InGaO<sub>3</sub> in #36 / DFT (LDA) / calculated band gap E<sub>g</sub>: 1.66 eV; vs lab value: InGaO3 (β-Ga2O3 type, C2/m): band gap 3.3 eV (approximate)
Cr<sub>5</sub>W<sub>2</sub> in #139, at the lattice parameters of Nb<sub>5</sub>W<sub>2</sub> / DFT-r2SCAN / density of states N(E) averaged over approximately E<sub>F</sub> ± 0.2 eV: 0.884 states/eV per atom
TlGaF6 in R-3, -1.5% biaxial strain in the (0001) plane / PET-OMAD-S+D3(BJ) (machine-learned potential) / volume: 12.9 Å^3/atom
MgAgAlSe3 in Cm, -3% uniaxial strain along [010] / DFT-PBEsol / effective mass of electrons: 0.14 m_e
WHfTe<sub>4</sub> in #8 / DFT-HSE06 / calculated band gap E<sub>g</sub>: 0.00 eV
InSbSe<sub>2</sub> in #123 / DFT-r2SCAN / volume: 25.9 Å^3/atom
IrRh<sub>6</sub>Cd in #123 / DFT-r2SCAN / bulk modulus B<sub>0</sub>: 247 GPa
Fe<sub>2</sub>PtAl<sub>3</sub> in #123 / r2SCAN+SOC / magnetic moment per atom: 0.04 Bohr magnetons per atom
Fe2Si8As3P5 in P1, P1 order with 53% unlike pairs / DFT-HSE06 / volume: 16.5 Å^3/atom
PdPt<sub>6</sub> in #166 / DFT-PBEsol / E<sub>form</sub>: 0.09 eV/atom
BaAl<sub>2</sub>Fe<sub>2</sub>O<sub>7</sub> in #176, under an applied pressure of 4.5 GPa / r2SCAN+rVV10 (remark: doubtful) / harmonic average of the effective mass of holes over crystal directions: 1.849 m_e
Zn<sub>3</sub>P<sub>2</sub>O<sub>8</sub> in #2, -1.5% uniaxial strain parallel to [010] / DFT-PBEsol / volume: 11.2 Å^3/atom; vs lab value: unstrained Zn3P2O8 (C2/c): volume 12.80 Å³/atom (diffraction)
HfCdMg<sub>2</sub> in #123 / PET-MAD-S 1.6 (machine-learned potential) / shear modulus (VRH average): 26.65 GPa / E<sub>VRH</sub>: 70.55 GPa / elastic stiffness coefficient c<sub>11</sub>: 80.78 GPa / elastic stiffness coefficient c<sub>12</sub>: 72.57 GPa / elastic stiffness coefficient c<sub>13</sub>: 50.46 GPa / elastic stiffness coefficient c<sub>33</sub>: 92.09 GPa
MoOs3 in Pmmn, on the lattice of CrOs3 / HSE12s+SOC / calculated band gap E<sub>g</sub>: 0.00 eV
Ru2Co3Si10 in R-3m, at 2.5 GPa / DFT-r2SCAN / density of states N(E) averaged over approximately E<sub>F</sub> ± 0.4 eV: 0.361 states/eV per atom
AgAu<sub>2</sub>Sb in #123, at the lattice parameters of InAu<sub>2</sub>Sb / r2SCAN-L / calculated band gap E<sub>g</sub>: 0.00 eV